Simulation summary

Task: estimate the HSE result for a (11-20) slab of Ni2CuAl4 [#166] (8.1 Å film).
Answer: work function φ 4.64 eV

Task: estimate the optPBE-vdW result for a substitutional Cr impurity at the Cu site (CrCu) in a sheet of CuGeO3 (1 in 6) (remark: doubtful).
Answer: work function φ 5.95 eV

Q: What does r²SCAN give for a (001) film of BaMg2Au (about 13 Å thick (on the ordered crystal's own axes), with In for the outermost Mg)?
A: The work function φ is 3.67 eV.

Q: What does r²SCAN give for a (100) slab of Ta3Mo [#12] (4.6 Å film)?
A: The work function φ is 4.61 eV.

Task: estimate the LDA result for a (010) slab of ReFeP [#62] (3.7 Å film).
Answer: work function φ 3.94 eV

Q: What does PBEsol+U give for a (110) slab of TmPd2Sn [#225] (4.7 Å film)?
A: The work function φ is 3.05 eV.

Q: What does WC give for the (111) surface of Sr [Im-3m] (13.5 Å film)?
A: The work function φ is 0.94 eV.
As measured, Sr (Fm-3m) has a work function of 2.59 eV (experimental value quoted from Michaelson's 1977 compilation).

Task: estimate the GGA-PBEsol result for a (10-11) slab of Au2Sn3 [#167] (11.7 Å film).
Answer: work function φ 4.47 eV